Simulation summary

Measurements on unstrained Ag3Sb (Pmmn) find a volume of 19.03 Å³/atom (diffraction). We ran PBEsol on Ag3Sb in Pmmn, orthorhombic (+3% (010) biaxial strain) and found that its mean atomic volume is 19.2 Å³ per atom.